DFT results

Sr4CaO5 in I4/m
functional: HSE06
ε_inf: 3.37
real part of the refractive index: 1.83
birefringence magnitude: 0.000
R (below E_g): 0.087
electronic polarizability α_e: 17.4 Å³ per formula unit

MgZrN2 in I41/amd
functional: r²SCAN
ε_inf: 8.04
ionic dielectric constant ε_ion: 43.1
real part of the refractive index: 2.84
birefringence magnitude: 0.124
R (below E_g): 0.229
electronic polarizability α_e: 7.66 Å³ per formula unit

MoSb4O12 in I4/mmm
functional: r2SCAN+U and HSE06
ε_inf: 4.20
ionic dielectric constant ε_ion: 7.82
real part of the refractive index: 2.05
birefringence magnitude: 0.131
R (below E_g): 0.118
electronic polarizability α_e: 26.3 Å³ per formula unit

Sr2GeS4 in Ama2
functional: r2SCAN and r2SCAN+rVV10
ε_inf: 4.67
ionic dielectric constant ε_ion: 5.65
real part of the refractive index: 2.16
birefringence magnitude: 0.066
R (below E_g): 0.135
electronic polarizability α_e: 23.4 Å³ per formula unit

CaCd2As2 in P-3m1
functional: HSE06
ε_inf: 11.0
real part of the refractive index: 3.31
birefringence magnitude: 0.064
R (below E_g): 0.288
electronic polarizability α_e: 22.2 Å³ per formula unit

Cr3W(PO4)6 in P1
functional: r2SCAN+U and HSE06
ε_inf: 4.01
ionic dielectric constant ε_ion: 11.0
real part of the refractive index: 2.00
birefringence magnitude: 0.093
R (below E_g): 0.111
electronic polarizability α_e: 51.3 Å³ per formula unit

w-BN in P63mc
functional: HSE06
ε_inf: 4.41
real part of the refractive index: 2.10
birefringence magnitude: 0.036
R (below E_g): 0.126
electronic polarizability α_e: 1.50 Å³ per formula unit
observed: BN (hexagonal layered (hBN), P63/mmc): size of the birefringence = 0.9 (single crystal, at 250 nm, optically negative, imaging spectroscopic ellipsometry); BN (phase not stated): electronic permittivity = 4.5, refractive index = 2.117 (at 589 nm, 4-coordinate polymorph)

AlWO4 in C2/m
functional: HSE06
ε_inf: 4.95
real part of the refractive index: 2.23
birefringence magnitude: 0.578
R (below E_g): 0.144
electronic polarizability α_e: 8.07 Å³ per formula unit